DFT results

## SnGe in No. 44
DFT-LDA results
volume: 28 Å³ per atom

## Hg$_2$SeS in No. 115
r2SCAN+rVV10 results
calculated band gap: 0.0 eV

## GaAl$_2$P$_3$ in No. 156
DFT (PBE) results
static dielectric constant: 11

## CdZnSe$_2$ in No. 160, (0001)-plane biaxial strain: +1%
DFT (PBEsol) results
calculated smallest direct gap: 0.613 eV
lab value: unstrained CdZnSe2 (alloy, F-43m): band gap = 2.1 eV (experimental value quoted from Adachi's 2009 compilation)

## Zn2PCl, sheet, on the lattice of Zn2PBr
PW91+SOC results
remark: doubtful
electron affinity: 4.1 eV

## CrTaSe4 in Cmmm
DFT (PBE) results
remark: doubtful: it includes the strain energy of another functional's geometry
formation energy: -0.5 eV per atom

## c-zirconium dioxide
MACE-MPA-0 (machine-learned potential) results
formation energy: -3.5 eV per atom
lab value: ZrO2 (phase not stated): formation enthalpy = -1100 kJ/mol (293 K)

## SnPtSe4 in P-3m1, +1% uniaxial strain along [11-20]
PBE+D3(BJ) results
lattice constant a: 3.814 Å
lattice constant c: 10.67 Å
density: 7.728 g/cm³
mean distance to the nearest neighbour: 2.629 Å
shortest distance from Se to its first shell of neighbours: 2.533 Å
longest distance from Se to its first shell of neighbours: 2.733 Å

## PZT 50/50 in No. 25
DFT (PBE) results
volume: 14 Å³ per atom

## In4GeO8 in C2/m
DFT-LDA results
electron effective mass: 0.20 electron masses

## CrTiCN in No. 8, +2.4% shear deformation between [001] and [010]
DFT (PBEsol) results
magnetic moment: 0.0 μB per atom

## InAuO in No. 123
DFT (PBE) results
remark: doubtful: it relaxed to a cell whose proportions differ from the given one's by over 8%
volume: 18 Å³ per atom

## niobium monohydride in No. 139, (001)-plane biaxial strain: +0.75%
DFT-LDA results
density of states within about 0.2 eV of the Fermi level: 0.516 states/eV per atom
mean Fermi velocity: 4.923 10⁵ m/s

## Li2TiO3 in C2/m, C2/m order with 39% unlike pairs
DFT (PBE) results
volume: 10 Å³ per atom
lab value: Li2TiO3 (C2/c): volume = 8.86 Å³/atom (diffraction)

## Ge$_3$Ta$_5$C$_5$Sn$_3$ in No. 156, pressurized to 8 GPa
rev-vdW-DF2 results
calculated band gap: 0.0 eV

## NdGdV$_2$O$_6$ in No. 123
hybrid DFT (HSE06) results
remark: doubtful
magnetic moment: 1.4 μB per atom